NiMn [#166] (+3% biaxial strain in the (0001) plane, other dimensions held) was studied in DFT (LDA), where its density of states within about 0.2 eV of the Fermi level equals 1.762 states/eV per atom, its mean Fermi velocity equals 2.688 10⁵ m/s, its energy relative to the unstrained cell equals 38.25 meV/atom and its mean in-plane stress, positive in tension equals 18.78 GPa.

Within DFT (PBE), NbHfSr2O6 [P4/mmm, tetragonal] (+1.5% uniaxial strain along [110]) is found to have a density of states within about 0.2 eV of the Fermi level of 0.275 states/eV per atom, an energy relative to the unstrained cell of 2.821 meV/atom and a uniaxial stress, positive in tension of 4.202 GPa.

Within DFT (LDA), A15 Ta<sub>3</sub>Sn (-1.2% biaxial strain in the (001) plane) is found to have a density of states within about 0.2 eV of the Fermi level of 1.134 states/eV per atom.

Within DFT (r2SCAN), ZnSbBiS [P4/nmm] (at 3 GPa) is found to have a density of states within about 0.2 eV of the Fermi level of 0.122 states/eV per atom.

ordered W<sub>0.5</sub>Mo<sub>0.5</sub>Ru<sub>3</sub> [#187] (-2% uniaxial strain along [0001]) was studied in DFT (PBE), where its density of states within about 0.2 eV of the Fermi level equals 1.036 states/eV per atom, its energy relative to the unstrained cell equals 9.191 meV/atom and its uniaxial stress, positive in tension equals -10.11 GPa.

Pb2SbVO6 [Amm2] was studied in DFT (LDA), where its density of states within about 0.2 eV of the Fermi level equals 0.309 states/eV per atom, its spin polarisation near the Fermi level equals 80.08 % and its largest spin moment on one atom equals 1.285 μB.

Ni<sub>2</sub>Ge [#194] was studied in DFT (LDA), where its density of states within about 0.2 eV of the Fermi level equals 0.612 states/eV per atom.

Within DFT (PBE), L10 CoPt is found to have a density of states within about 0.2 eV of the Fermi level of 1.129 states/eV per atom, a mean Fermi velocity of 3.782 10⁵ m/s, a spin polarisation near the Fermi level of -64.63 %, a largest spin moment on one atom of 1.886 μB, a Drude plasma energy (mean over directions) of 6.835 eV and a Drude plasma energy (in the basal plane) of 7.062 eV. In the lab, it shows an ordered moment of 1.7 μB (for Co, on a powder).

Within DFT (PBE), PtNi<sub>3</sub>Ge<sub>4</sub> [#123] (at 5 GPa) is found to have a density of states within about 0.2 eV of the Fermi level of 0.492 states/eV per atom.

L12 TiAl3 [Pm-3m] was studied in DFT (PBE), where its density of states within about 0.2 eV of the Fermi level equals 0.589 states/eV per atom, its shear modulus (Hill average) equals 69.76 GPa, its Young's modulus (Hill average) equals 171.9 GPa, its energy relative to the I4/mmm structure equals 28.25 meV/atom, its Poisson's ratio (Hill average) equals 0.232 and its longitudinal speed of sound in a polycrystal equals 7.674 km/s. As measured, TiAl3 (tI8, I4/mmm) has a shear modulus of 93 GPa (polycrystal, average of single-crystal constants) and a Young's modulus of 215.7 GPa (polycrystal, average of single-crystal constants). As measured, TiAl3 (I4/mmm) has a Poisson's ratio of 0.196 (ultrasonic pulse echo).

Within RPBE, ordered Hf<sub>0.4</sub>Zr<sub>0.6</sub>C [#166] (+1% biaxial strain in the (10-10) plane) is found to have a density of states within about 0.2 eV of the Fermi level of 0.148 states/eV per atom.

Within DFT (PBE), PtPdSi [#156] (+4.5% shear strain between [1-100] and [0001]) is found to have a density of states within about 0.2 eV of the Fermi level of 0.283 states/eV per atom, an energy relative to the unstrained cell of 8.043 meV/atom and a shear stress of 3.674 GPa.

Within DFT (PBEsol), PbWSe<sub>4</sub> [#10] is found to have a density of states within about 0.2 eV of the Fermi level of 0.346 states/eV per atom.

VNbS<sub>4</sub> [#65] was studied in DFT (PBE), where its density of states within about 0.2 eV of the Fermi level equals 0.653 states/eV per atom.

Within DFT (PBE), Hg2SSe [R-3m] (on the lattice of Pb2SSe) is found to have a density of states within about 0.2 eV of the Fermi level of 0.546 states/eV per atom and a mean Fermi velocity of 4.147 10⁵ m/s.

TaFeGe [#189] (on the lattice of CrFeGe) was studied in DFT (PBEsol), where its density of states within about 0.2 eV of the Fermi level equals 0.552 states/eV per atom, its spin polarisation near the Fermi level equals -34.17 % and its largest spin moment on one atom equals 1.034 μB.

RbLaIrO<sub>4</sub> [#107] (+2% biaxial strain in the (100) plane) was studied in DFT (r2SCAN), where its density of states within about 0.2 eV of the Fermi level equals 0.365 states/eV per atom.

SnSi3Ge4 [R3m] (-0.75% biaxial strain in the (0001) plane) was studied in DFT (PBE), where its density of states within about 0.2 eV of the Fermi level equals 0.066 states/eV per atom, its energy relative to the unstrained cell equals 1.414 meV/atom and its mean in-plane stress, positive in tension equals -1.136 GPa.

Ca<sub>2</sub>Ge [#194] (at 4 GPa) was studied in TPSS, where its density of states within about 0.2 eV of the Fermi level equals 0.077 states/eV per atom.

Within r2SCAN+rVV10, MoTeSe [#156] (remark: doubtful) is found to have a density of states within about 0.2 eV of the Fermi level of 0.288 states/eV per atom.

Within DFT (PBE), Ta<sub>5</sub>NbN<sub>3</sub> [#8] (+2% biaxial strain in the (001) plane) is found to have a density of states within about 0.2 eV of the Fermi level of 0.358 states/eV per atom, an energy relative to the unstrained cell of 15.63 meV/atom and a mean in-plane stress, positive in tension of 9.025 GPa.

IrRhAl [#156] was studied in LAK, where its density of states within about 0.2 eV of the Fermi level equals 0.752 states/eV per atom and its mean Fermi velocity equals 3.894 10⁵ m/s.

NbO<sub>2</sub> [#141] (-1% biaxial strain in the (001) plane) was studied in DFT (PBE), where its density of states within about 0.2 eV of the Fermi level equals 0.245 states/eV per atom, its energy relative to the unstrained cell equals 5.380 meV/atom and its mean in-plane stress, positive in tension equals -7.140 GPa.

W<sub>2</sub>N [#164] was studied in DFT (PBEsol), where its density of states within about 0.2 eV of the Fermi level equals 0.651 states/eV per atom and its mean Fermi velocity equals 4.620 10⁵ m/s.

VWS2Se2 [P3m1] (on the lattice of TaWS2Se2) was studied in r2SCAN+rVV10, where its density of states within about 0.2 eV of the Fermi level equals 0.138 states/eV per atom, its spin polarisation near the Fermi level equals -30.57 % and its largest spin moment on one atom equals 1.078 μB.

ZnRuP<sub>2</sub> [#160] (+2.4% biaxial strain in the (0001) plane, other dimensions held) was studied in DFT (PBE), where its density of states within about 0.2 eV of the Fermi level equals 0.797 states/eV per atom and its mean Fermi velocity equals 3.393 10⁵ m/s.

Within revPBE, WTi3C4 [R-3m] (+0.8% biaxial strain in the (10-10) plane) is found to have a density of states within about 0.2 eV of the Fermi level of 0.264 states/eV per atom.

Within RPBE, CoPt<sub>2</sub>Ni<sub>2</sub>Si<sub>4</sub> [#156] is found to have a density of states within about 0.2 eV of the Fermi level of 0.493 states/eV per atom.

Within DFT (PBE), BiRuO<sub>3</sub> [#161] is found to have a density of states within about 0.2 eV of the Fermi level of 0.598 states/eV per atom.

B<sub>2</sub>NAs [#187] (on the lattice of B2NP) was studied in SCAN, where its density of states within about 0.2 eV of the Fermi level equals 0.003 states/eV per atom.

Within MS2, WAl [#65] (on the lattice of NbAl) is found to have a density of states within about 0.2 eV of the Fermi level of 0.727 states/eV per atom and a mean Fermi velocity of 6.002 10⁵ m/s.

ordered Si<sub>2.5</sub>Ge<sub>0.5</sub>C<sub>2</sub> [#160] (at 12 GPa) was studied in GFN1-xTB (tight binding) (remark: doubtful: it relaxed to a cell whose proportions differ from the given one's by over 8%), where its density of states within about 0.2 eV of the Fermi level equals 0.094 states/eV per atom.